Simulation summary

indium monoarsenide was studied in r²SCAN, where its average volume per atom equals 28.5 Å³ per atom. In experiments on it, the volume is 27.79 Å³/atom (diffraction).

Ni₃ZnB₂ (C2/m, #12) was studied in r²SCAN, where its average volume per atom equals 9.2 Å³ per atom. When Ni3ZnB2 (C2/m) is measured, the volume is 9.49 Å³/atom (293 K, diffraction).